Simulation summary

At the DFT-LDA level, cubic caesium sodium bismuth chloride (Fm-3m) shows a lattice constant a of 10.554 Å. Measurements on it find a = 10.839 Å (cubic double perovskite, single crystal, 300 K, X-ray diffraction).